Simulation summary

Task: estimate the r²SCAN+D4 result for Bi₂Sb₂Se₃ [R3̄m].
Answer: K0 33 GPa

Task: estimate the r2SCAN result for alpha-GeMg₂O₄.
Answer: K0 123 GPa
As measured, GeMg2O4 (Pnma) has a bulk modulus of 120 GPa (olivine, single crystal, 298 K, adiabatic).

Q: What does r2SCAN give for Ag₅GaPd₆ [Immm]?
A: The K0 is 138 GPa.

Q: What does r²SCAN+U+rVV10 give for F₆MgTi [R3̄]?
A: The K0 is 25 GPa.

Q: What does r²SCAN+rVV10 give for ClNTh [P4/nmm]?
A: The K0 is 96 GPa.

Task: estimate the r2SCAN result for phenacite (Be₂O₄Si).
Answer: K0 191 GPa
Experiment gives it a bulk modulus of 208.6 GPa (phenakite, 298 K).

Q: What does r2SCAN give for ordered Hf₀.₅Zr₀.₅O₂ [P2₁/c]?
A: The K0 is 220 GPa.

Task: estimate the r2SCAN result for Ni15RhGe4 [P4/mmm].
Answer: K0 213 GPa

Task: estimate the r²SCAN+rVV10 result for Ta₂W [I4/mmm].
Answer: K0 239 GPa

Task: estimate the r2SCAN result for AgCuMgS₄Si [Pc].
Answer: K0 71 GPa

Q: What does r2SCAN give for AlLuPd [P6̄2m]?
A: The K0 is 110 GPa.

Task: estimate the r2SCAN result for La3Ga5O12 [Ia-3d].
Answer: K0 161 GPa

Q: What does r2SCAN give for O₈SiZr₃ [I4̄2m]?
A: The K0 is 228 GPa.

Task: estimate the r²SCAN+rVV10 result for In3SbSe6 [C2/m].
Answer: K0 27 GPa

Q: What does r2SCAN give for O₃Y₂ [R3̄c]?
A: The K0 is 148 GPa.
In the lab, O3Y2 (Ia-3) shows a bulk modulus of 145 GPa.

Q: What does r²SCAN+rVV10 give for ZnBeO2 [I-42d]?
A: The K0 is 186 GPa.

Task: estimate the r2SCAN result for LiBaAs [P-6m2].
Answer: K0 37 GPa

Task: estimate the r2SCAN result for L12 CoPt₃.
Answer: K0 243 GPa

Q: What does r2SCAN give for Br₅Cs₃Mn [I4/mcm]?
A: The K0 is 11 GPa.

Q: What does r2SCAN give for zincblende MnTe?
A: The K0 is 40 GPa.
In experiments on MnTe (F-43m), the bulk modulus is 37 GPa (film, from Brillouin-scattering elastic constants).

Q: What does r2SCAN give for PbSe₄Tl₂Zr [C2/c]?
A: The K0 is 40 GPa.

Task: estimate the r2SCAN result for MoN₂Ti [Pmmn].
Answer: K0 331 GPa

Q: What does r2SCAN give for GaO₃Sc [C2/m]?
A: The K0 is 160 GPa.

Task: estimate the r²SCAN+rVV10 result for vacancy-ordered double perovskite Cl₆Cs₂W.
Answer: K0 16 GPa

Q: What does r2SCAN give for AlNi₇ [I4/mmm]?
A: The K0 is 204 GPa.

Q: What does r²SCAN+rVV10 give for AsCuGa₂Se₂ [I4̄m2]?
A: The K0 is 73 GPa.

Q: What does r2SCAN give for LiNi₉O₁₀ [P1̄]?
A: The K0 is 204 GPa.

Task: estimate the r²SCAN+rVV10 result for BaCa2Sb2 [P-3m1].
Answer: K0 33 GPa

Q: What does r2SCAN give for CrB-type ScSi?
A: The K0 is 107 GPa.

Q: What does r2SCAN give for Ca₃GaN₃ [P6₃/m]?
A: The K0 is 87 GPa.

Task: estimate the r2SCAN result for La3RuIn [Cmcm].
Answer: K0 40 GPa

Q: What does r2SCAN give for Al₄Ta₂Y [I4/mmm]?
A: The K0 is 129 GPa.